First-principles data

KRbSn2S2O (C2/m)
functional: PBEsol
hole mass (harmonic mean over directions): 0.243 m_e

In2Ga4As3Sb3 (P31m), (10-10) face, film 6.4 angstroms in thickness
functional: PET-OMat-S+D3(BJ) (machine-learned potential)
surface energy: 0.62 J/m2

BaAl2S4 (P4/nbm), neutral Al interstitial, 28-atom cell, from the pure elements
functional: HSE06
formation energy: 2.89 eV

Hf3Pt2PdZnIn2, (010) film, about 13 Å thick ({10-10} on the underlying hexagonal axes), with Cd for the outermost In
functional: PBEsol
density of states within about 0.2 eV of the Fermi level: 0.752 states/eV per atom

Au5Sb3 (Pmm2), neutral point defect Au_Sb (site 3 of 3), 32-atom supercell
functional: r2SCAN
remark: doubtful
density of states within about 0.4 eV of the Fermi level: 0.318 states/eV per atom

K2NiF4-type Ca2SiO4 (I4/mmm)
functional: rigid-ion Morse (force field)
volume: 11.0 Å³/atom
experimental value: Ca2SiO4 (P21/c): volume = 12.32 Å³/atom (diffraction)

V2NbTa2C5 (I4/mmm), (110) face, film 4.3 angstroms in thickness
functional: PET-OMat-S (machine-learned potential)
surface energy: 1.34 J/m2

PdIn2 (Fm-3m), (111) face, film 11.0 angstroms in thickness
functional: r2SCAN
remark: doubtful
density of states within about 0.2 eV of the Fermi level: 0.575 states/eV per atom

Ca2PdRh3Ge2P2 (C2)
functional: MACE-MPA-0 (machine-learned potential)
formation energy: -0.88 eV/atom

Si4CGe3 (I-42m), (100) face, film 5.2 angstroms in thickness
functional: HSE12s+SOC
remark: doubtful: it includes the strain energy of another functional's geometry
surface energy: 1.40 J/m2

MgCd7Se4Te4 (Cm), close pair
functional: HSE06
shortest distance between the two Mg atoms: 4.236 Å

BaIn2Te4 (Cccm), point defect Se_Te (site 1 of 2), 1 out of 16
functional: HSE06
calculated widest gap near the Fermi level: 1.775 eV
calculated gap between filled and empty levels: 1.775 eV

ScIn3GaN5 (R3m), (11-20) face, film 5.2 angstroms in thickness
functional: rMS-RPBEl
electron affinity: 3.72 eV

Zr3SnO8 (P-43m)
functional: r2SCAN
lattice constant a: 5.132 Å
density: 6.395 g/cm³
mean distance to the nearest neighbour: 2.067 Å
mean distance from Zr to its 8 nearest neighbours: 2.224 Å

Mg2CrCo3S8 (R-3m), neutral point defect S_Mg, supercell size: 28 atoms, reference: pure elements
functional: MS-B86bl
remark: not the ground state; doubtful: it includes the strain energy of another functional's geometry
formation energy: 4.61 eV

Cr2Co (I4/mmm), (101) surface, 9.4 Å film
functional: optB88-vdW
remark: doubtful: it includes the strain energy of another functional's geometry
surface energy: 3.44 J/m2

GeP2 (Pa-3)
functional: r2SCAN
remark: doubtful
formation energy: 0.08 eV/atom

Y3MnAl3Ge2 (P-62m)
functional: MS2
volume: 19.4 Å³/atom

Hf7ZrN8 (P-1), S substituting for N (site 3 of 4), 1 in 16
functional: HISS
density of states within about 0.4 eV of the Fermi level: 0.254 states/eV per atom

Ti2NiAl3 (P63/mmc)
functional: MS1
density of states within about 0.4 eV of the Fermi level: 0.586 states/eV per atom
spin polarisation near the Fermi level: -21.99 %
largest spin moment on one atom: 0.858 μB

Si8CGe7 (Cm), point defect B_Si (site 6 of 6), 1 out of 24
functional: r2SCAN
lattice constant a: 12.52 Å
lattice constant b: 7.551 Å
lattice constant c: 9.039 Å
mean distance from the doped site to its nearest neighbour: 1.772 Å
change in volume per atom: -1.694 %

Ge3N4 (P31c), point defect B_Ge (site 2 of 2), 1 out of 12
functional: r²SCAN+D3(BJ)
substitution energy: 0.77 eV

ZrCuGa (Pnma)
functional: r2SCAN
density of states within about 0.4 eV of the Fermi level: 0.649 states/eV per atom

SrV2O6 (C2/m), (010) face, film 5.4 angstroms in thickness
functional: PBEsol+U
remark: doubtful: it includes the strain energy of another functional's geometry
surface energy: 0.60 J/m2

Fe2CoPt (I-4m2), (100) face, film 7.2 angstroms in thickness
functional: BEEF-vdW
work function: 4.75 eV

Y3Zr3TaN8 (R-3m), neutral point defect Ta_Zr, supercell size: 30 atoms, reference: pure elements
functional: r²SCAN+rVV10
formation energy: 1.66 eV

TaW2Mo8 (C2/m), (001) face, film 17.8 angstroms in thickness
functional: HSE06
work function: 4.03 eV

ordered Zr0.5Ti1.5C (P-3m1), neutral point defect Zr_Ti, 36-atom supercell
functional: r2SCAN
mean outward shift of the defect site's first shell of neighbours: 0.049 Å
largest shift of a host atom: 0.052 Å

La3Pt2Zn4 (C2/m), point defect Ni_Pt, 1 out of 6
functional: HSE06
remark: doubtful: it includes the strain energy of another functional's geometry
substitution energy: 1.96 eV

FeRhNi6 (P-6m2), neutral Fe-on-Ni antisite (site 2 of 2), 24-atom cell, from the pure elements
functional: PBEsol
formation energy: -0.04 eV

Zr2PdSb3 (P-4m2)
functional: HSE06
calculated band gap: 0.00 eV

YMn3Al2Ga2O12 (C2/m)
functional: PBEsol
remark: not the ground state; doubtful
electron effective mass: 1.53 m_e